Crystal  Space group  Case  Functional  Remark  Bulk modulus [GPa]  experimental value
Cu4AlGa3O8  P-3m1  -  SevenNet-l3i5 (machine-learned potential)  -  158  -
trigonal Al4PAs2Sb  P3m1, No. 156  -  MACE-MPA-0+D3(BJ) (machine-learned potential)  -  84  -
Y2ScGaN4  R3m  -  MACE-MPA-0 (machine-learned potential)  -  173  -
tetragonal Ca2TiSiO6  P4/mmm, No. 123  -  MACE-MPA-0 (machine-learned potential)  -  194  Ca2TiSiO6 (Fm-3m): bulk modulus = 185 GPa (in situ X-ray diffraction equation of state)
Ni  Fm-3m  -  DFT (PBEsol)  -  228  bulk modulus = 186 GPa (fcc)
orthorhombic Ta2SiGe  Pmmm, No. 47  -  PET-OMAD-S (machine-learned potential)  -  176  -
tetragonal Hf3Zr2N5  I4/mmm, No. 139  -  DFT (PBEsol)  -  283  -
Mg2LaTaO6  C2/m  -  SevenNet-l3i5+D3(BJ) (machine-learned potential)  -  125  -
SnSi  P21  -  DFT (r2SCAN)  -  54  -
TiPtSi  F-43m  -  DFT (r2SCAN)  -  179  -
Te-I  -  -  PET-OMat-S (machine-learned potential)  doubtful: it relaxed to a cell whose proportions differ from the given one's by over 8%  24  bulk modulus = 23 GPa (298 K, isothermal)
tetragonal Fe2Pt3Ni3  P4mm, No. 99  -  MACE-MPA-0 (machine-learned potential)  -  224  -
B1 LaSe  -  -  PET-OMAD-S (machine-learned potential)  -  86  bulk modulus = 74 GPa
rhombohedral In3Ga2P4As  R3m, No. 160  -  MACE-MPA-0 (machine-learned potential)  -  66  -
rhombohedral In3GaAs2Bi2  R3m, No. 160  -  PET-OMAD-S (machine-learned potential)  -  43  -
SrMgSeTe  R3m  -  PET-OMat-S (machine-learned potential)  -  42  -
rhombohedral GaAlAsSb  R3m, No. 160  -  DFT (LDA)  -  64  -
galena (PbS)  -  rock-salt (B1) input geometry  DFT (PBE)  -  51  bulk modulus = 52.9 GPa
cubic TiCu  Pm-3m, No. 221  with the lattice vectors of ScCu  PET-OMat-S (machine-learned potential)  -  61  -
rhombohedral CoCu2Al  R3m, No. 160  -  PET-OMat-S (machine-learned potential)  -  135  -
cubic Ti6GaPb  Pm-3, No. 200  -  MACE-MPA-0 (machine-learned potential)  -  105  -
trigonal Sn3Ge4Si5  P3m1, No. 156  -  GFN1-xTB (tight binding)  -  64  -
monoclinic FeCo3Ni  Cm, No. 8  -  EAM (force field)  -  166  -
orthorhombic Ti2WCN2  Imm2, No. 44  -  PET-OMAD-S (machine-learned potential)  -  282  -